Ge; r2SCAN; direction-averaged lattice contribution to the thermal conductivity at 300 K: 61.42 W/mK; isotopically pure lattice thermal conductivity κ_pure at 300 K, averaged over x, y and z: 69.65 W/mK [experiment: thermal conductivity 0.59 W/(cm K), or 59 W/(m K) (diamond, 298 K)]
half-Heusler ScAuSn (space group F-43m), at 6 GPa; PET-OMAD-S (machine-learned potential); direction-averaged lattice contribution to the thermal conductivity at 300 K: 13.22 W/mK; isotopically pure lattice thermal conductivity κ_pure at 300 K, averaged over x, y and z: 13.36 W/mK [experiment: ScAuSn (F-43m) at ambient pressure: thermal conductivity 11 W/(m K) (polycrystal, 295 K, less the electrons' part, flash diffusivity with Dulong-Petit heat capacity)]